According to G0W0 with spin-orbit coupling, ZnTiN2 (space group Pna21, No. 33) has a computed energy band gap of 3.61 eV.
At the r2SCANh level, CaMg7Zn4O12 (space group P3m1) shows a computed energy band gap of 4.63 eV.
At the hybrid DFT (HSE06) level, NiFe8Ga7Te8O48 (space group C2, No. 5) shows a computed energy band gap of 2.61 eV.
According to r2SCAN+rVV10, Ag2HgGeSe2S2 (space group C2, No. 5) has a computed energy band gap of 0.51 eV.
According to DD-RSH-CAM with spin-orbit coupling, SrAlSiN3 (space group P21) has a computed energy band gap of 5.43 eV.
At the hybrid DFT (HSE06) level, ScAsS (space group Pnma) shows a computed energy band gap of 0.00 eV.
At the DFT (r2SCAN) level, Mo5SiB2 (T2) shows a computed energy band gap of 0.00 eV. Experimentally, Mo5SiB2 (I4/mcm) has a band gap of 0 eV (Mo5SiB2 type (T2 phase), a metal, no gap).
According to r2SCANh, In24Al7SbN32 (space group P1, No. 1) has a computed energy band gap of 0.86 eV.
At the hybrid DFT (HSE06) level, Ag8Hg3FeGe4O16 (space group Imm2, No. 44) shows a computed energy band gap of 0.00 eV.
According to DFT (r2SCAN), Ti3ReRh2 (space group P-3m1) has a computed energy band gap of 0.00 eV.
At the hybrid DFT (HSE06) level, MgNb2O6 (space group P21/c) shows a computed energy band gap of 4.11 eV. As measured, MgNb2O6 (Pbcn) has an optical gap of 4.2 eV (single crystal, 15 K, optical absorption edge).
According to PBE0, NiZr12Sn3O32 (space group P1) has a computed energy band gap of 3.52 eV.
According to hybrid DFT (HSE06), Ba2MgB6O12 (space group R-3, No. 148) has a computed energy band gap of 7.32 eV. Experiment gives it an optical gap of 6.97 eV (single crystal, UV transmission cut-off).
At the hybrid DFT (HSE06) level, Ho3Pd8Bi4 (space group Fm-3m, No. 225) (remark: 4f levels left out) shows a computed energy band gap of 0.00 eV.
At the DFT (r2SCAN) level, rock-salt PbPo shows a computed energy band gap of 0.64 eV.
According to hybrid DFT (HSE06), Na2NiCrF7 (space group Imma, No. 74) has a computed energy band gap of 5.46 eV.